Crystal	Space group	System	Functional	Result	experiment
rhombohedral Ag₄Al₃	R-3m	(11-20) surface plane, 5.8 Å thick film	GGA-PBEsol	workfunction 4.22 eV	-
scheelite-type CaMoO4	I41/a	Sc substituting for Ca, 1 in 8	SOGGA	calculated largest E_g near the Fermi energy 3.090 eV; calculated energy gap between occupied and unoccupied states 0.000 eV	undoped CaMoO4 (tetragonal scheelite, I41/a): band gap 4.5 eV (single crystal, optical absorption)
trigonal Rb₂LiRhH₆	P-3m1	-	r²SCAN	ΔH_f -0.47 eV per atom	-
tetragonal ScPtIn₂	I4/mmm	(100) surface plane, 6.7 Å thick film	GGA-PBEsol	workfunction 4.13 eV	-
MgMoN2	P63/mmc	Fe substituting for Mo, 1 in 8	r²SCAN	substitution energy 3.89 eV	-
tetragonal Pt₂Cu₃	P4₂/m	gold at the platinum position (Au(Pt)), substituted fraction x = 1/12	DFT-LDA	D(E) averaged from about 0.4 eV below to about 0.4 eV above E_F 0.582 states/eV per atom	-
Cu3AsS4	I-42m	Al substituting for Cu (site 1 of 2), 1 in 12	HSE	substitution energy -0.61 eV	-
monoclinic MnAg₂Au₆Cu₂	C2/m	-	GGA-PBEsol	D_calc 15.17 g cm⁻³; mean nearest-neighbour (NN) spacing 2.709 Å; a-axis lattice constant 14.16 Å; unit-cell edge length b 4.043 Å; c lattice constant 6.312 Å; conventional unit-cell parameter β 106.8 °	-
monoclinic Pb₂HgSnTe₃Se	Pm	-	r²SCAN	average volume per atom 33.0 Å3/atom	-
Y2Rh3Si	R-3m	neutral Si vacancy, 24-atom cell	r2SCAN+D3(BJ)	D(E) averaged from about 0.4 eV below to about 0.4 eV above E_F 0.473 states/eV per atom	-
trigonal Zr₃AlCN	P-3m1	tantalum at the zirconium position (Ta(Zr)) (next to 3 C), substituted fraction x = 1/18	PET-MAD-S 1.6 (machine-learned potential)	substitution energy 0.22 eV	-
MnB	Cmcm	(001) surface, 4.4 Å film	HSE	workfunction 4.62 eV	-